Computed values

crystal	space group	system	functional	remark	result	lab value
KNaPdS2	Cmc21	neutral K interstitial, 50-atom cell	HSE06	-	calculated widest gap near the Fermi level 2.199 eV; calculated gap between filled and empty levels 0.000 eV	-
Sn2CN2O	Pccn	P substituting for N, 1 in 16	HSE06	-	calculated widest gap near the Fermi level 1.739 eV; calculated gap between filled and empty levels 1.739 eV	-
LiCaMgSiN3	C2/m	S substituting for N (4-fold site), 1 in 12	r²SCANh	-	calculated widest gap near the Fermi level 2.474 eV; calculated gap between filled and empty levels 1.340 eV; net spin moment of the cell 1 μB; largest spin moment on one atom 0.068 μB	LiCaMgSiN3 (C2/m): band gap = 4.6 eV (powder, doped, UV/vis reflectance edge)
ordered MoS0.5Te1.5	-	Se at the Te position (Se_Te) (site 2 of 3) in a sheet, 1/18 substitution	HSE06	-	calculated widest gap near the Fermi level 1.548 eV; calculated gap between filled and empty levels 1.548 eV	-
Ag2In2SiSe6	Cc	neutral Se vacancy defect (Vac_Se) (site 3 of 6), simulation box of 44 atoms	DD-r²SCANH	-	calculated widest gap near the Fermi level 1.966 eV; calculated gap between filled and empty levels 1.966 eV	undoped Ag2In2SiSe6 (Cc): optical gap = 1.72 eV (single crystal, 200 K)
ordered BaSe0.25Te0.75	Cmmm	-	LDA	-	calculated widest gap near the Fermi level 1.516 eV; calculated gap between filled and empty levels 1.516 eV	-
Cd4AsSe2I	I-42m	neutral Cd vacancy defect (Vac_Cd), simulation box of 32 atoms	HSE06	-	calculated widest gap near the Fermi level 1.061 eV; calculated gap between filled and empty levels 0.000 eV	-
FeSb4	C2	Co at the Fe position (Co_Fe), 1/6 substitution	HSE06	-	calculated widest gap near the Fermi level 0.803 eV; calculated gap between filled and empty levels 0.000 eV	-
Al3BP2As2	Pmm2	Te substituting for P (next to 4 Al), 1 in 18	HSE06	-	calculated widest gap near the Fermi level 1.300 eV; calculated gap between filled and empty levels 0.000 eV	-
MnPS3	C2/m	Sn at the Mn position (Sn_Mn), 1/6 substitution	LDA	-	calculated widest gap near the Fermi level 0.796 eV; calculated gap between filled and empty levels 0.796 eV	undoped MnPS3 (monoclinic, C2/m): band gap = 3.0 eV
ZnAt2	I-42d	neutral O in an interstitial position (O_i), simulation box of 30 atoms	HSE06	-	calculated widest gap near the Fermi level 2.324 eV; calculated gap between filled and empty levels 2.324 eV	-
Sr2SnO4	Cmce	P substituting for O (4-fold site), 1 in 16	HSE06	-	calculated widest gap near the Fermi level 1.385 eV; calculated gap between filled and empty levels 1.247 eV; net spin moment of the cell 1 μB; largest spin moment on one atom 0.455 μB	undoped Sr2SnO4 (Cmce): optical gap = 4.6 eV (roughly, at an unstated temperature, by optical absorption)
Sr2PrSbO6	P21/c	-	PBEsol+SOC	-	calculated widest gap near the Fermi level 2.959 eV; calculated gap between filled and empty levels 0.022 eV	-
La2ZnO4	C2/m	S at the O position (S_O) (site 4 of 4), doped with 4.17% sulfur	r²SCAN0+SOC	-	calculated widest gap near the Fermi level 5.319 eV; calculated gap between filled and empty levels 5.319 eV	-
ordered In0.6Al0.4P	Cm	neutral In vacancy defect (Vac_In) (site 2 of 3), simulation box of 30 atoms	PBEsol	doubtful: the moment doesn't fit the electron count, so bands are partly filled on this k-mesh	calculated widest gap near the Fermi level 1.204 eV; calculated gap between filled and empty levels 0.000 eV	In0.6Al0.4P (alloy, P63mc): band gap = 2.23 eV (nanostructure, 300 K, photoluminescence)
La2WO6	P21/c	Cl substituting for O (site 2 of 3), 4.17% Cl	AM05	-	calculated widest gap near the Fermi level 3.012 eV; calculated gap between filled and empty levels 0.229 eV	-
Zr3N4	R-3m	C substituting for N (3-fold site), 1 in 28	r²SCAN	-	calculated widest gap near the Fermi level 1.333 eV; calculated gap between filled and empty levels 0.000 eV	undoped Zr3N4 (cubic Th3P4 type, I-43d): band gap = 1.6 eV (direct; spectroscopy combined with theory, soft X-ray spectroscopy)
Pb5SnS6	C2/m	neutral Sn interstitial, 36-atom cell	HSE06	-	calculated widest gap near the Fermi level 0.446 eV; calculated gap between filled and empty levels 0.446 eV	-
Gd3AlO6	Cmc21	neutral O vacancy (site 4 of 4), 40-atom cell	r²SCAN	-	calculated widest gap near the Fermi level 2.905 eV; calculated gap between filled and empty levels 0.982 eV	-
alpha-UOF4	-	-	PBEsol	-	calculated widest gap near the Fermi level 2.567 eV; calculated gap between filled and empty levels 2.567 eV	-
AgCrP2S6	P2/c	Hg at the Ag position (Hg_Ag), 1/4 substitution	LDA	not the ground state	calculated widest gap near the Fermi level 0.615 eV; calculated gap between filled and empty levels 0.000 eV	undoped AgCrP2S6 (P2/c): optical gap = 1.32 eV (300 K, absorption onset from transmission and reflection)
MnTe2S6	C2/m	neutral F interstitial, 27-atom cell	BEEF-vdW	-	calculated widest gap near the Fermi level 0.343 eV; calculated gap between filled and empty levels 0.343 eV	-
ordered CdS0.25Se0.25Te0.5	I-42m	-	r²SCAN	-	calculated widest gap near the Fermi level 0.936 eV; calculated gap between filled and empty levels 0.936 eV	-
Y3TaO7	P-1	S at the O position (S_O) (site 4 of 7), 1/28 substitution	DD-RSH-CAM	-	calculated widest gap near the Fermi level 5.489 eV; calculated gap between filled and empty levels 5.489 eV	-